At the RPBE level, the (110) surface of NbMo [Pm-3m] (6.8 Å film) shows a work function of 4.06 eV.

According to r2SCAN+D3(BJ)-ATM, Se substituting for Te (site 2 of 2) in CsRbIn2Te4 [C2] (1 in 16) (remark: doubtful: it includes the strain energy of another functional's geometry) has a substitution energy of -0.40 eV.

According to rev-vdW-DF2, sulfur on the antimony site (next to 6 Au and 3 Ca) in Ca3Au3PSb2 [P-6] (25% S-doped) has a density of states within about 0.4 eV of the Fermi level of 0.186 states/eV per atom.

At the LDA level, In4P3Sb [P-43m] shows a volume of 26.6 Å³ per atom.

In the lab, undoped CdO (Fm-3m) shows a band gap of 0.8 eV. At the HSE06 level, a neutral oxygen monovacancy in cadmium monoxide [P42/mnm] (simulation box of 32 atoms) shows a calculated widest gap near the Fermi level of 1.792 eV and a calculated gap between filled and empty levels of 1.792 eV.

At the vdW-DF2 level, the (010) surface of NaLiY2Se4 [C2/m] (6.1 Å film) shows an ionization potential of 4.38 eV.

According to rev-vdW-DF2, a 2D slab of GeTiO3 [R-3] (1 ML) has a hole mass (harmonic mean over directions) of 1.259 m_e.

At the r2SCAN+D3(BJ)-ATM level, Bi substituting for Te (next to 3 W) in WMoSe2Te2 [P3m1] (1 in 8) (remark: doubtful: the moment doesn't fit the electron count, so bands are partly filled on this k-mesh) shows a calculated widest gap near the Fermi level of 0.383 eV and a calculated gap between filled and empty levels of 0.000 eV.

At the PBE level, a (100)-oriented MnVO4 surface [Pmn21] (4.3 Å thin film) shows a mean distance to the nearest neighbour of 1.748 Å, a distance between the film's outermost nuclei of 5.457 Å and a shortest distance between two atoms of 1.594 Å.

At the PET-MAD-S 1.6 (machine-learned potential) level, HgZnSeTe [R3m] shows a volume of 29.0 Å³ per atom.

At the BLYP level, a (001)-oriented MgCuAl2 surface [Cmcm] (3.5 Å thin film) shows a density of states within about 0.2 eV of the Fermi level of 0.838 states/eV per atom.

According to MACE-MPA-0 (machine-learned potential), MgZn4O5 [Imm2] has an energy of formation of -1.81 eV per atom.